Within r²SCAN, KLaSSe (R3m, #160) (remark: without LO-TO splitting) is found to have a top zone-centre optical mode of 220 cm⁻¹.

Within PBEsol, ordered CaIn2Si0.5Ge1.5 (Cm, #8) is found to have a mean atomic volume of 24 A^3/atom.

VWS4 (Amm2, #38) (in the NbWS4 lattice) was studied in LDA, where its calculated band gap equals 0.0 eV.

Within RPA@r²SCAN, ScPt2Cu (I4/mmm, #139) is found to have a formation energy from the elements of -0.9 eV per atom.

Within AM05, Nb2Mo2VCr3C4 (I4mm) (remark: doubtful: it includes the strain energy of another functional's geometry) is found to have an energy of mixing ΔE_mix (reference states: NbMoCr2C2 and NbMoV2C2, both in space group P4mm) of -13.66 meV/atom.

Within r²SCAN, AuGa5Te8 (P-42m, #111) is found to have a formation energy from the elements of -0.4 eV per atom.

ordered Mg0.5Cd0.5 (P4/mmm, #123) (in the PdCd lattice) was studied in r²SCAN, where its density of electronic states g(E) within roughly 0.2 eV on either side of the Fermi level equals 0.266 states/eV per atom, its Drude plasma energy ħω_p averaged over directions equals 8.782 eV, its intraband plasma energy for polarisation parallel to the basal plane equals 8.435 eV, its intraband plasma frequency ω_p (E ∥ c) equals 9.438 eV, its orientationally averaged ρλ figure of merit equals 9.022 10⁻¹⁶ Ω m² and its ρ_0λ within the basal plane equals 9.745 10⁻¹⁶ Ω m².

ordered Si0.5Ge0.125Sn0.375 (Pmm2, #25) was studied in r²SCAN (remark: without LO-TO splitting), where its top zone-centre optical mode equals 429 cm⁻¹.

CaCuRuGe2 (I-4m2) was studied in HSE06, where its lowest zone-center optical phonon frequency (negative if imaginary) equals 127.8 cm⁻¹.

Within PBEsol, zirconium orthogermanate (Cmmm, #65) is found to have a mean atomic volume of 11 A^3/atom. When ZrGeO4 (I41/a) is measured, the volume is 10.41 Å³/atom (diffraction).

Within SCAN, half-Heusler HfIrAs (F-43m) is found to have a formation energy from the elements of -1.1 eV per atom.

Within r²SCAN, Cd2ZnSSe2 (P3m1) (remark: without LO-TO splitting) is found to have a top zone-centre optical mode of 305 cm⁻¹.

Al4SiC4 (P63mc) was studied in HSE06, where its calculated band gap equals 1.9 eV. In the lab, Al4SiC4 (P63mc) shows a band gap of 2.5 eV (hexagonal wurtzite-type Al4SiC4, phase modulated spectroscopic ellipsometry).

FeCu2Ga4 (I4/mmm, #139) was studied in PBEsol, where its density of electronic states g(E) within roughly 0.2 eV on either side of the Fermi level equals 0.457 states/eV per atom, its Voigt–Reuss–Hill shear modulus equals 58.28 GPa, its Hill-averaged Young's modulus equals 151.8 GPa, its stiffness matrix element C11 equals 228.2 GPa, its stiffness matrix element C12 equals 51.14 GPa and its stiffness matrix element C13 equals 101.5 GPa.

Within PBEsol, In2BiPO8 (Immm, #71) is found to have a formation energy from the elements of -1.4 eV per atom.

LaAuS2 (Pnnm) was studied in SevenNet-l3i5 (machine-learned potential), where its formation energy from the elements equals -1.4 eV per atom.

Within HSE03+SOC, TaTiZnGa (I-4m2) is found to have a mean atomic volume of 16 A^3/atom.

Within optB88-vdW, K3AgBr3I (Cm, #8) (remark: doubtful) is found to have a hole effective mass (harmonic mean over directions) of 3.352 m0.

Within r²SCAN+D3(BJ)-ATM, La2ScAlO6 (P-6m2, #187) is found to have a calculated minimum direct band gap of 1.984 eV.

Within r²SCAN, ordered Cd0.2Hg0.8S0.6Te0.4 (Cm, #8) is found to have a maximum zone-centre phonon frequency ω_max of the modelled cell of 271.7 cm⁻¹.

SrRuP (P4/nmm, #129) was studied in SevenNet-0 (machine-learned potential), where its lowest zone-center optical phonon frequency (negative if imaginary) equals 54.23 cm⁻¹.

PbCdTe2 (P3m1, #156) was studied in HSE06, where its calculated band gap equals 0.9 eV.

Within PET-OMat-S (machine-learned potential), ordered InP0.25As0.25Sb0.5 (Pmm2, #25) is found to have a mean atomic volume of 32 A^3/atom.

MgPd3Ag2 (P-3m1) was studied in HSEsol, where its calculated band gap equals 0.0 eV.